First-principles data

- MgSe [Cmcm]: r²SCAN formation enthalpy -1.42 eV/atom [experiment: MgSe (Fm-3m): formation enthalpy -293 kJ/mol (powder, tabulated experimental enthalpy)]
- Mn4VS5 [I4/m]: r²SCAN+rVV10 magnetization M 0.00 μB per atom
- HfRh3 [Pm-3m]: r²SCAN bulk modulus 240 GPa
- Ca8As2S5 [P21/c]: HSE06 calculated direct gap E<sub>g</sub>^dir 1.90 eV
- HgTe<sub>4</sub>Zn<sub>3</sub> [I-42m]: r²SCAN+rVV10 magnetization M 0.00 μB per atom
- MgCdSn2P4 [I-4]: r²SCAN+rVV10 hydrogenic donor ionization energy E<sub>D</sub> 12.7 meV, orbit radius of a donor electron in the hydrogenic model 48.2 Å, static permittivity ε<sub>s</sub> in the screened Coulomb potential of a point charge 11.7
- Ba<sub>2</sub>C<sub>19</sub>Mg<sub>6</sub>Sc<sub>10</sub>SiZr<sub>14</sub> [P-3m1]: r²SCAN density 4.46 g/cm^3, decomposition energy (negative if stable) 49 meV/atom, cohesive energy of the solid 6.16 eV/atom, density of states at the Fermi energy 0.28 per eV per atom
- Cu<sub>2</sub>GeS<sub>4</sub>Sr(001) surface [I-42m]: r²SCAN+rVV10 (remark: may be polar) surface energy γ 1.03 J m⁻²
- GdAuO3 [Pbcm], (111) surface: r²SCAN surface energy γ 1.02 J m⁻²
- Sr3Sc4Zn10 [P-6m2]: r²SCAN+rVV10 rigidity modulus 25 GPa, E 62 GPa
- AsLa<sub>3</sub>Se<sub>3</sub>(11-20) surface [R3c]: r²SCAN surface energy γ 0.77 J m⁻²
- CsLi2Bi [Pmmn]: r²SCAN+rVV10 formation enthalpy -0.62 eV/atom
- BrInPb<sub>2</sub>Te<sub>2</sub> [Immm]: r²SCAN+rVV10 density 6.97 g/cm^3, cohesive energy of the solid 3.10 eV/atom
- AsReS [Pmn2<sub>1</sub>]: r²SCAN calculated E<sub>gap</sub> 0.00 eV
- Sc5Hf6N12 [Cmcm]: r²SCAN calculated E<sub>gap</sub> 0.00 eV
- ReW [C2/m]: r²SCAN calculated E<sub>gap</sub> 0.00 eV
- Ge<sub>8</sub>KLa<sub>16</sub>NaTe<sub>9</sub> [P3m1]: r²SCAN V/N 33.4 Å^3/atom
- Co<sub>4</sub>Rh<sub>5</sub>Zn [P4/mmm]: r²SCAN V/N 12.9 Å^3/atom
- Ga<sub>3</sub>InO<sub>6</sub> [P-1]: r²SCAN bulk modulus 165 GPa
- Hf<sub>3</sub>N<sub>6</sub>Sc<sub>2</sub> [C2/m]: r²SCAN rigidity modulus 142 GPa, E 343 GPa
- V2Mn3Co [P4/mmm]: r²SCAN magnetization M 0.85 μB per atom
- Be<sub>4</sub>NiPd<sub>3</sub> [P4/mmm], compare: mixture: RPBE against the same mixture relaxed again RPBE energy relative to the mixture of competing phases 11 meV/atom
- CSi [P-3m1]: r²SCAN calculated direct gap E<sub>g</sub>^dir 3.60 eV [experiment: CSi (3C, F-43m): smallest direct gap 5.8 eV (X5v-X1c critical point transition, assigned with band calculation, reflectivity)]
- Co<sub>2</sub>PSi [P2<sub>1</sub>/m]: r²SCAN calculated E<sub>gap</sub> 0.00 eV
- AgLiS<sub>3</sub>Si [P2<sub>1</sub>], spin-paired calculation: r²SCAN+rVV10 V/N 20.2 Å^3/atom
- Mo<sub>2</sub>Ni<sub>4</sub>Ta<sub>3</sub> [I4/mmm]: r²SCAN signed spin polarisation of the current (majority +, minority −) 0.00 %, minimum plasma energy ħω_p over all directions 2.30 eV, largest principal value of the plasma frequency tensor 4.36 eV, ρλ product 14.8 10⁻¹⁶ Ω m², ρλ along the best axis 11.3 10⁻¹⁶ Ω m², resistivity–mean free path product along the least favorable axis 37.8 10⁻¹⁶ Ω m²
- Al<sub>4</sub>Rh<sub>3</sub> [Cmmm]: r²SCAN calculated E<sub>gap</sub> 0.00 eV
- Cd<sub>2</sub>HgTe<sub>3</sub>(010) surface [Cc]: r²SCAN+rVV10 surface energy γ 0.31 J m⁻²
- Al<sub>2</sub>In<sub>6</sub>N<sub>10</sub>SnZn [P1]: r²SCAN formation enthalpy -0.38 eV/atom
- Al<sub>2</sub>AsSb [Pmn2<sub>1</sub>]: r²SCAN+rVV10 decomposition energy (negative if stable) 24 meV/atom, cohesive energy of the solid 3.74 eV/atom
- BeI<sub>4</sub>Mg [I222], start: r²SCAN: GW (G0W0 from r²SCAN) calculated E<sub>gap</sub> 6.18 eV
- InTeTh<sub>2</sub> [Cmcm]: r²SCAN+rVV10 magnetization M 0.00 μB per atom